Computed values

BaTiTe3 in P63/mmc by SevenNet-l3i5 (machine-learned potential) → average volume per atom 31.4 Å^3/atom
monoclinic AuHgPbP2 in #8, -3.6% uniaxial strain parallel to [001] by PBEsol → density of states within about 0.2 eV of the Fermi energy 0.395 states/eV per atom, energy relative to the unstrained structure -0.386 meV/atom, uniaxial stress (+ tensile, − compressive) -0.456 GPa
rhombohedral Ge2BiSbTe5 in #160, +1.6% biaxial strain parallel to (0001), zero out-of-plane strain by rev-vdW-DF2 → average nearest-neighbor distance 2.992 Å, d_min(Bi–first shell) 3.099 Å, longest Bi–neighbour distance in the first coordination sphere 3.228 Å
monoclinic TiSn2Si3O12 in #3, under biaxial strain of +2% in the (100) plane by rigid-ion Morse (force field) → energy relative to the unstrained structure 1.760 meV/atom, mean biaxial stress (tension positive) 0.851 GPa
Pb2ZrGeO6 in Amm2 by r2SCAN+rVV10 → calculated direct band gap 3.027 eV
orthorhombic Mo3VS8 in #44 by PBE+D3(BJ) → E_f -1.01 eV atom⁻¹
cubic K3Sb, external pressure of 4 GPa by PBE+D3 (remark: without LO-TO splitting) → highest phonon wavenumber at q = 0 (without LO–TO splitting) 145 cm⁻¹
CdZnSSe in R3m, +1% biaxial strain in the (0001) plane by PET-OMat-S (machine-learned potential) → energy relative to the unstrained structure 1.485 meV/atom, mean biaxial stress (tension positive) 0.930 GPa
In4Ga4P5As3 in P1 by LDA → average electron effective mass 0.05 m0
trigonal WMoS2Se2 in #156, under biaxial strain of +3% in the (0001) plane by PBE0@PBE → calculated band gap 1.66 eV [experimental value: WMoS2Se2 (alloy, P63/mmc): optical gap 1.74 eV (nanostructure, UV-Vis absorbance)]
trigonal B5AlN6 in #157 by PBE → ε_s 8.0
In4PAs3 in Fmm2 by PET-MAD-S 1.6 (machine-learned potential) → energy relative to the Pmm2 ordering -1.072 meV/atom